According to DFT-PBEsol, neutral $\mathrm{C_{i}}$ in TiNb$_{4}$CN$_{4}$ in No. 12 (periodic cell with 30 atoms) has a largest shift of a host atom of 1.309 Å.

According to PET-OMat-S (machine-learned potential), the (110) surface of SnGeSSe in Pmc21 (5.8 Å film) has a surface energy of 0.08 J/m².

According to DFT (LDA), GeBiSbTe4 in R3m has an elastic constant C44 of 39.09 GPa.

At the DFT (LDA) level, $\mathrm{Si_{Sn}}$ in SrAlSnH in No. 156 (1-in-9 replacement) (remark: doubtful: it includes the strain energy of another functional's geometry) shows a substitution energy of 0.19 eV.

According to rVV10, a (100) film of TaPO5 (about 10 Å thick (on the ordered crystal's own axes), with Se for the outermost O) has an electron affinity of 4.83 eV.

At the DFT-PBE level, the (0 1 0) surface plane of CdZn$_{3}$O$_{4}$ in No. 8 (film thickness 6.6 Å) shows a computed band gap of 1.33 eV. As measured, CdZn3O4 (alloy, P63mc) has a band gap of 2.46 eV (film, near-band-edge luminescence).

According to PBE+D3(BJ), a two-dimensional structure of HfS$_{3}$ in No. 11 (2-layer) has a mean distance to the nearest neighbour of 2.333 Å, a height between the outermost atoms of 14.70 Å and a mean spacing of the layers of 8.832 Å.

According to SevenNet-l3i5 (machine-learned potential), a neutral N vacancy in δ′-Ti2N in I41/amd (30-atom cell, N-rich) has a defect formation energy of 4.92 eV.

According to DFT (LDA), a two-dimensional structure of InGaSe$_{2}$ in No. 160 (layer count 1) has a computed band gap of 1.44 eV.

At the DFT-PBEsol level, Sc6AlInN8 in Cm shows a volume of 11.0 Å³ per atom.

At the r2SCAN+rVV10 level, Hf$_{3}$NbS$_{8}$ in No. 10 shows a density of states within about 0.4 eV of the Fermi level of 0.229 states/eV per atom.

At the DFT-PBE level, GeSnO$_{4}$ in No. 65 shows a volume of 11.1 Å³ per atom.

At the DFT-PBEsol level, the (010) surface of InGaN2 in Pmc21 (5.8 Å film) shows a surface energy of 1.45 J/m².

At the PBE0+D4 level, a two-dimensional structure of In$_{4}$Te$_{2}$SeS in No. 6 (layer count 1) shows an ionization potential of 6.56 eV.

At the PBE0@PBE level, the (1 0 0) surface plane of Li$_{3}$PS$_{4}$ in No. 121 (film thickness 13.9 Å) shows an electron affinity of 2.80 eV.

At the DFT-PBE level, the (11$\bar{2}$0) surface plane of CaCd$_{2}$As$_{2}$ in No. 164 (film thickness 6.7 Å) shows a surface energy of 0.63 J/m².

At the DFT (LDA) level, a neutral Nb vacancy in A15 Nb3Ge in Pm-3n (32-atom cell) (remark: doubtful: the average over energy may be far from the value at the Fermi level itself, and can even change the other way) shows a density of states within about 0.4 eV of the Fermi level of 0.918 states/eV per atom.

According to PBE+D3(BJ), the (11-20) surface of Zn3S2Se in P3m1 (7.7 Å film) (remark: doubtful: it includes the strain energy of another functional's geometry) has a surface energy of 0.60 J/m².

At the DFT-PBEsol level, Co$_{3}$Cu in No. 221 shows a net moment of 1.32 μB per atom.

At the SevenNet-0 (machine-learned potential) level, Ga$_{4}$S$_{3}$Te$_{3}$ in No. 8 (remark: doubtful: it includes the strain energy of another functional's geometry) shows an energy of formation of -0.22 eV per atom.

At the hybrid DFT (HSE06) level, a two-dimensional structure of BiSb$_{3}$Se$_{4}$Te$_{2}$ shows a computed widest gap near the Fermi level of 1.289 eV and a computed gap between filled and empty levels of 1.289 eV.

At the SevenNet-0 (machine-learned potential) level, the (001) surface of NiB in Cmcm (7.4 Å film) shows a surface energy of 1.85 J/m².

At the SevenNet-l3i5 (machine-learned potential) level, the (1 1 0) surface plane of CsRbGeF$_{6}$ in No. 216 (film thickness 12.7 Å) shows a surface energy of 0.14 J/m².

At the DFT-PBE level, neutral $\mathrm{V_{In}}$ in Sc$_{3}$InN$_{4}$ in No. 139 (periodic cell with 32 atoms) shows a mean outward shift of the defect site's first shell of neighbours of 0.066 Å and a largest shift of a host atom of 0.070 Å.